{"formula": "orthorhombic Ge3LaNi", "sg": "Fmm2, No. 42", "xc": "HSE12s", "calculated band gap [eV]": 0.00}
{"formula": "tetragonal Al3CaSr2", "sg": "P4/mmm, No. 123", "case": "lattice parameters set to Sr2CaMg3 values", "xc": "DFT-r2SCAN", "(ρλ)_c [10⁻¹⁶ Ω m²]": 20.37}
{"formula": "TiTe2", "sg": "P63mc", "observed": "TiTe2 (P-3m1): volume 26.76 Å³/atom (diffraction)", "xc": "rVV10", "volume per atom [A^3/atom]": 28.4}
{"formula": "tetragonal Be2HgSe4Zn", "sg": "I-4, No. 82", "xc": "WC", "volume per atom [A^3/atom]": 20.8}
{"formula": "Ag2HgHfSTe3", "sg": "Cm", "xc": "PET-OMAD-S (machine-learned potential)", "volume per atom [A^3/atom]": 30.0}
{"formula": "tetragonal Co2DyTi2", "sg": "I4/mmm, No. 139", "case": "+1.5% [100] uniaxial strain", "xc": "DFT-r2SCAN", "N(E) within ~0.2 eV of EF [states/eV per atom]": 1.071, "DOS spin polarization near EF [%]": -39.85, "maximum spin magnetic moment on a single atom [μ_B]": 4.783, "longitudinal stress in uniaxial tension (+) or compression (−) [GPa]": 2.175}
{"formula": "trigonal LiSTl", "sg": "P3m1, No. 156", "case": "[0001], [1-100] shear strain component = +2.25%", "xc": "MS1", "strain energy per atom [meV/atom]": -1.702, "shear stress [GPa]": -0.072}
{"formula": "monoclinic P2SrTl2", "sg": "C2/m, No. 12", "xc": "DFT-r2SCAN", "N(E) within ~0.4 eV of EF [states/eV per atom]": 0.054, "maximum zone-centre vibrational frequency of the computational cell [cm^-1]": 273.9}
{"formula": "body-centered cubic metallic lithium", "observed": "volume 21.61 Å³/atom (293 K, diffraction)", "xc": "DFT-r2SCAN", "volume per atom [A^3/atom]": 21.0}
{"formula": "GaN", "sg": "P42/mnm", "observed": "GaN (phase not stated): band gap 3.5 eV (direct, at low temperature)", "xc": "DFT (LDA)", "calculated band gap [eV]": 1.94}
{"formula": "orthorhombic La3O7Ta", "sg": "C2221, No. 20", "xc": "r2SCAN+rVV10", "remark": "doubtful", "formation energy from the elements [eV per atom]": -3.69}
{"formula": "tetragonal Br5ClCs2Ir", "sg": "I4mm, No. 107", "xc": "PET-OMat-S (machine-learned potential)", "elastic stiffness constant C44 [GPa]": 6.08, "Poisson's ratio νH in the Hill approximation": 0.260, "longitudinal sound speed in the polycrystalline material [km/s]": 1.806, "transverse elastic wave velocity in the polycrystal [km/s]": 1.028, "ΘD (elastic) [K]": 102.8}
{"formula": "rhombohedral Cr2Hf3Mo6Zr", "sg": "R3m, No. 160", "xc": "MACE-MPA-0 (machine-learned potential)", "formation energy from the elements [eV per atom]": -0.13}
{"formula": "ZrMoCo4", "sg": "F-43m", "xc": "DFT-r2SCAN", "remark": "doubtful: a missing or small moment may come from starting with too little spin, or none", "formation energy from the elements [eV per atom]": 0.09}
{"formula": "orthorhombic Bi3PS2", "sg": "Immm, No. 71", "xc": "DFT-PBEsol", "N(E) within ~0.2 eV of EF [states/eV per atom]": 0.456}
{"formula": "tetragonal AgAu2Zn", "sg": "P4/mmm, No. 123", "case": "16 GPa", "xc": "DFT-r2SCAN", "remark": "doubtful", "cell parameter a [Å]": 2.880, "c-axis length [Å]": 7.238, "distance from Au to its farthest first-shell neighbor [Å]": 2.880}
{"formula": "trigonal As2Cs3Na2Rb", "sg": "P3m1, No. 156", "case": "lattice parameters set to Cs3RbNa2P2 values", "xc": "SCAN", "calculated band gap [eV]": 0.67}
{"formula": "cubic C (carbon)", "sg": "Fd-3m, No. 227", "case": "-0.5% [110] uniaxial strain", "xc": "PET-OMat-S (machine-learned potential)", "strain energy per atom [meV/atom]": 0.546, "longitudinal stress in uniaxial tension (+) or compression (−) [GPa]": -5.854}
{"formula": "Ge3TiO8", "sg": "Pmmm", "xc": "PET-OMAD-S (machine-learned potential)", "remark": "without LO-TO splitting", "maximum zone-center phonon frequency (no LO-TO splitting) [cm^-1]": 809}
{"formula": "Cs2KPdCl5F", "sg": "Cm", "xc": "DFT-PBEsol", "bulk modulus [GPa]": 20}
{"formula": "monoclinic AlAs3NSb3", "sg": "Cm, No. 8", "case": "lattice parameters set to In3AlNAs3 values", "xc": "DFT-PBEsol", "N(E) within ~0.2 eV of EF [states/eV per atom]": 0.417}
{"formula": "Ni2Cd3", "sg": "P-3m1", "case": "on the lattice of Pd2Cd3", "xc": "DFT-r2SCAN", "N(E) within ~0.2 eV of EF [states/eV per atom]": 0.616}
{"formula": "NaGaPH", "sg": "P3m1", "xc": "DFT (LDA)", "calculated smallest valence-to-conduction band gap at the same k-point [eV]": 2.299}
{"formula": "tetragonal NiPd5", "sg": "P4/mmm, No. 123", "xc": "DFT-HSE06", "magnetic moment [μB/atom]": 0.54}